DFT results

LDA run on intermetallic TiNiIrSn [I-4m2, No. 119], cell parameters taken from TiIrRhSn finished: highest spin magnetic moment among all atomic sites = 0.000 μB
LDA run on intermetallic Ba2FeCd [R3m, No. 160] finished: highest spin magnetic moment among all atomic sites = 2.557 μB
DD-RSH-CAM run on Br4 O4 Sc3 V1 [Fmm2, No. 42] finished: highest spin magnetic moment among all atomic sites = 1.702 μB
mBEEF run on CaNi4O8 [R-3m] finished: highest spin magnetic moment among all atomic sites = 1.632 μB
DD-r2SCANH run on Ni1 O6 Sc1 Si1 Y1 [R3, No. 146] finished: highest spin magnetic moment among all atomic sites = 1.737 μB
HSE run on VPbO2 (vanadium lead oxide) [R-3m, No. 166], +1% axial strain in the [11-20] direction finished: highest spin magnetic moment among all atomic sites = 1.667 μB
r2SCAN+rVV10 run on Tl2MnSnSe4 (thallium manganese tin selenide) [I-42m, No. 121], cell parameters taken from Tl2MnSnTe4 (remark: doubtful: the result may have an error that comes from the set-up or the analysis) finished: highest spin magnetic moment among all atomic sites = 4.536 μB
r2SCAN+D3(BJ) run on VF2Cl2 [P2/c], at 1.5 GPa finished: highest spin magnetic moment among all atomic sites = 0.837 μB
BEEF-vdW run on gadolinium pyrosilicate [C2/m, No. 12] finished: highest spin magnetic moment among all atomic sites = 6.761 μB
PBEsol+SOC run on F6 N1 O2 Pt1 [Cmmm, No. 65] finished: highest spin magnetic moment among all atomic sites = 0.228 μB, max. abs. orbital moment on a single atom = 0.321 μB
r2SCANh run on Nd2W2O9 (neodymium tungsten oxide) [P-1, No. 2] finished: highest spin magnetic moment among all atomic sites = 2.934 μB
HSE run on Mn2CoAl [F-43m], +4.5% shear strain between [110] and [001] (remark: doubtful: the run may have ended in a false, metastable or unconverged electronic or spin state) finished: highest spin magnetic moment among all atomic sites = 3.807 μB
r2SCAN+rVV10 run on Ba3NiO4 (barium nickel oxide) [R-3c, No. 167] finished: highest spin magnetic moment among all atomic sites = 1.374 μB
r²SCAN run on RuAg4 [R-3m], on the lattice of RuPt4 (remark: doubtful) finished: highest spin magnetic moment among all atomic sites = 1.252 μB
r²SCAN run on BaMnWO6 (barium manganese tungsten oxide) [P312, No. 149], +2% axial strain in the [11-20] direction finished: highest spin magnetic moment among all atomic sites = 2.658 μB, strain energy = 2.555 meV/atom, stress along the uniaxial loading direction (positive for tension) = 2.883 GPa
r²SCAN run on LiRuF6 (lithium ruthenium fluoride) [R-3, No. 148] finished: highest spin magnetic moment among all atomic sites = 1.835 μB
HISS run on VOBr [Pmmn] finished: highest spin magnetic moment among all atomic sites = 1.663 μB
rev-vdW-DF2 run on intermetallic CeCuAl3 [Fmm2, No. 42] finished: highest spin magnetic moment among all atomic sites = 0.581 μB [expt.: CeCuAl3 (I4mm): ordered moment 0.28 μB (for Ce, the largest in an amplitude-modulated structure, below 2.7 K, by neutron diffraction, on a single crystal)]
HISS run on LaNiO4 (lanthanum nickel oxide) [P-1, No. 2], +1% axial strain in the [001] direction finished: highest spin magnetic moment among all atomic sites = 0.912 μB
PBEsol+SOC run on intermetallic Co7Cu [Fm-3m, No. 225] finished: highest spin magnetic moment among all atomic sites = 1.622 μB, max. abs. orbital moment on a single atom = 0.076 μB
r2SCAN+rVV10 run on copper(III) fluoride [C2/m, No. 12], (001)-plane biaxial strain: -1.6% finished: highest spin magnetic moment among all atomic sites = 1.206 μB, strain energy = 3.006 meV/atom, average of the two in-plane principal stresses (tension taken as positive) = -2.591 GPa
HISS run on K2NiF2Br2 [C2/m] finished: highest spin magnetic moment among all atomic sites = 1.732 μB
SCAN+rVV10 run on AcCuF6 (actinium copper fluoride) [C2/m, No. 12], under 2.5 GPa finished: highest spin magnetic moment among all atomic sites = 1.208 μB
r2SCANh run on NaRuF6 [R-3], +0.5% biaxial strain in the (0001) plane finished: highest spin magnetic moment among all atomic sites = 2.250 μB